Computed values

- CsBS2 [No. 71]: HSE06 computed least direct gap 3.86 eV, computed band gap with spin-orbit coupling 3.70 eV
- Ba2O(SO4) [No. 12]: HSE06 computed least direct gap 4.98 eV, computed band gap with spin-orbit coupling 4.95 eV
- KNaLaNbO5 [No. 129]: HSE06 computed least direct gap 5.15 eV, density 4.46 g/cm³, energy above competing phases -26 meV/atom
- Gd2O2(CO3) (gadolinium oxycarbonate) [No. 63]: HSE06 computed least direct gap 5.84 eV
- Tb7CoI12 [No. 148]: HSE06 (remark: 4f levels left out) computed least direct gap 0.65 eV, computed band gap with spin-orbit coupling 0.60 eV
- CaMoO4 (calcium molybdate) [No. 141]: HSE06 computed least direct gap 5.28 eV [measured: CaMoO4 (I41/a): band gap 4.76 eV (single crystal, optical absorption edge)]
- La2Si3O9 [No. 176]: HSE06 computed least direct gap 6.26 eV
- Ca4GdO(BO3)3 (GdCOB) [No. 8]: HSE06 computed least direct gap 6.12 eV, density 3.74 g/cm³, energy above competing phases -7 meV/atom [measured: density 3.736 g/cm³ (single crystal, calculated from X-ray cell)]
- Ag2CdSnSe2S2 [No. 7]: HSE06 computed least direct gap 1.32 eV
- Tm10S19 [No. 86]: HSE06 (remark: 4f levels left out) computed least direct gap 1.22 eV, computed band gap with spin-orbit coupling 1.17 eV
- Sr5Nb4O15 [No. 165]: HSE06 computed least direct gap 4.43 eV, computed band gap with spin-orbit coupling 4.39 eV [measured: optical gap 4.04 eV (at an unstated temperature, from the onset of diffuse reflectance, on a powder), band gap 4.04 eV (powder, diffuse reflectance onset)]
- AgCuCdSnSe4 [I-4]: HSE06 computed least direct gap 0.60 eV, computed band gap with spin-orbit coupling 0.51 eV
- IrSn3S [No. 15]: HSE06 computed least direct gap 0.51 eV, computed band gap with spin-orbit coupling 0.52 eV
- Li4WO5 [I4]: HSE06 computed least direct gap 5.03 eV, computed band gap with spin-orbit coupling 4.88 eV, density 5.43 g/cm³, energy above competing phases 32 meV/atom [measured: Li4WO5 (P-1): optical gap 4.12 eV (powder, absorption onset in UV-Vis diffuse reflectance), band gap 4.12 eV (powder, UV-Vis diffuse reflectance)]
- ordered Ba0.5Sr0.5I2 [No. 74]: HSE06 computed least direct gap 4.73 eV, computed band gap with spin-orbit coupling 4.45 eV
- K2NaInAs2 [No. 72]: HSEsol computed least direct gap 1.35 eV, density 3.54 g/cm³, energy above competing phases 6 meV/atom [measured: K2NaInAs2 (orthorhombic): density 3.461 g/cm³ (calculated from X-ray cell)]